Simulation summary

- trigonal Ba₃Ga₃Si₂TaO₁₄ [P321]: DFT-PBEsol conduction-band effective mass 0.55 m0
- trigonal TiMo₂NbCo₈ [P3m1]: SevenNet-l3i5 (machine-learned potential) (remark: without LO-TO splitting) ω_max(Γ) 387 cm⁻¹
- rhombohedral silver chromium disulfide (AgCrS₂) [R3m], +2% biaxial strain in the (0001) plane, other dimensions held: DFT-PBEsol highest spin magnetic moment among all atomic sites 2.653 Bohr magnetons, strain energy E_s 7.564 meV per atom, average of the two in-plane principal stresses (tension taken as positive) 3.333 GPa; vs lab value: AgCrS2 (R3m): ordered moment 2.66 μB (for Cr, at 1.5 K, by neutron diffraction, on a powder)
- tetragonal SrMn₄Cu₄As₄ [I4/m]: DFT-PBE highest spin magnetic moment among all atomic sites 3.330 Bohr magnetons
- orthorhombic Ba₂CaAs₂ [Cmc2₁], +2.4% biaxial strain in the (001) plane: DFT-PBEsol calculated smallest direct gap 0.924 eV
- tetragonal V₅Co₄As₄ [I4/m]: DFT-PBE cell parameter a 9.713 Å, unit cell dimension c 3.600 Å
- CaZnBr₄, nanosheet: DFT-PBEsol average in-plane Young's modulus of the sheet 26.82 N/m
- monoclinic Ta₃NbTi₂C₆ [C2], at 20 GPa: DFT-PBE DOS within ~0.4 eV of E_F 0.294 states/eV per atom
- rhombohedral zinc metastannate (ZnSnO₃) [R32], -1.2% biaxial strain in the (0001) plane: HSE06@PBE calculated energy band gap 2.82 eV; vs lab value: ZnSnO3 (phase not stated): band gap 3.5 eV (1e+20 carriers per cm³)
- tetragonal IrCoAl₂ [P4/mmm]: SevenNet-l3i5 (machine-learned potential) second-order elastic constant C44 106.8 GPa, ν_VRH 0.325, isotropic aggregate V_P 5.706 km s⁻¹, speed of sound (shear waves, polycrystal) 2.904 km s⁻¹, Debye temperature Θ_D from the average sound velocity 417.2 K
- trigonal CuBiS₂ [P3m1], at 6 GPa: DFT-PBE calculated energy band gap 0.00 eV; vs lab value: CuBiS2 (Pnma) at ambient pressure: band gap 1.65 eV (approximate value)
- In2Ga2S3Se [P3m1], +1% biaxial strain in the (0001) plane: PBE+D3(BJ) cell parameter a 3.803 Å, unit cell dimension c 15.90 Å, ρ 4.538 g/cm3, mean nearest-neighbor separation 2.485 Å, shortest Ga nearest-neighbour distance 2.405 Å, first-shell Ga bond distance (max.) 2.456 Å
- tetragonal Li₂TiWO₆ [P4/m]: revPBE (remark: doubtful) hole effective mass m_h* harmonically averaged over directions 1.792 m0
- rhombohedral CoPd [R3̄m]: DFT-PBEsol magnetic moment 1.09 μ_B/atom; vs lab value: CoPd (Fm-3m): saturation moment per atom 1.16 μB (extrapolated to 0 K and infinite field, magnetic induction)
- W2Re2S3Se5 [P3m1]: PBE+D3(BJ) mean atomic volume 18.6 Å3/atom
- rhombohedral Zr₂Ti₃N₅ [R3̄m], -1% uniaxial strain along [1-100]: PET-OMat-S (machine-learned potential) mean atomic volume 10.6 Å3/atom
- Ruddlesden-Popper Ba2PbO4 [I4/mmm]: DFT-PBE compression modulus 85 GPa
- cubic EuOs₄Pb₁₂ [Im3̄]: PBE+U mean atomic volume 29.0 Å3/atom
- 8H-zinc sulphide, -0.5% biaxial strain in the (10-10) plane: PET-MAD-S 1.6 (machine-learned potential) strain energy E_s 0.375 meV per atom, average of the two in-plane principal stresses (tension taken as positive) -0.642 GPa
- CrWN2 [P-6m2], -1.5% biaxial strain in the (0001) plane: DFT-PBEsol mean atomic volume 8.9 Å3/atom
- trigonal Cd₂Zn₂S₃Se [P3m1], -1.5% biaxial strain in the (0001) plane: PET-OMAD-S (machine-learned potential) strain energy E_s 3.533 meV per atom, average of the two in-plane principal stresses (tension taken as positive) -1.691 GPa
- rhombohedral Co₃PdNi₃ [R3]: revPBE mean atomic volume 11.8 Å3/atom
- orthorhombic SnGeSi [Pmm2], -1.5% uniaxial strain along [001]: DFT-r2SCAN cell parameter a 4.157 Å, unit cell dimension b 4.188 Å, unit cell dimension c 17.49 Å, ρ 4.787 g/cm3, mean nearest-neighbor separation 2.507 Å, shortest Si nearest-neighbour distance 2.422 Å
- GeSb₂STe₃, nanosheet, +1.6% uniaxial strain along a shortest lattice vector, other dimensions held: DFT-PBEsol (remark: doubtful: the gap is so narrow that the bands may be crossed or inverted) calculated smallest direct gap 0.397 eV
- Sn4Se5S3 [Cm], +0.5% uniaxial strain along [100]: r2SCAN+D3(BJ) conduction-band effective mass 0.36 m0
- beta-sodium gallate: DFT-PBE formation energy -1.85 eV per atom
- cubic Na₂MnF₆ [Fm3̄m]: MACE-MPA-0 (machine-learned potential) isotropic aggregate V_P 3.270 km s⁻¹, speed of sound (shear waves, polycrystal) 1.435 km s⁻¹, Debye temperature Θ_D from the average sound velocity 201.2 K
- hexagonal ZrTa₈AlC₆ [P6̄m2], -0.8% biaxial strain in the (0001) plane: DFT-PBEsol lattice strain Δd/d_0 of the (0001) planes 0.539 %
- tetragonal hafnia (HfO₂) [P4₂/nmc], -1.5% biaxial strain in the (001) plane, other dimensions held: DFT-PBE strain energy E_s 10.13 meV per atom, average of the two in-plane principal stresses (tension taken as positive) -9.552 GPa
- rhombohedral CdPbSSe [R3m], -0.8% biaxial strain in the (0001) plane: DFT-PBE strain energy E_s 0.936 meV per atom, average of the two in-plane principal stresses (tension taken as positive) -0.714 GPa
- Ti4Ni4GeSi3 [Pm]: MACE-MPA-0 (machine-learned potential) (remark: without LO-TO splitting) ω_max(Γ) 375 cm⁻¹
- trigonal Cs₂TiWCl₆ [P3̄m1]: DFT-PBEsol mean atomic volume 25.8 Å3/atom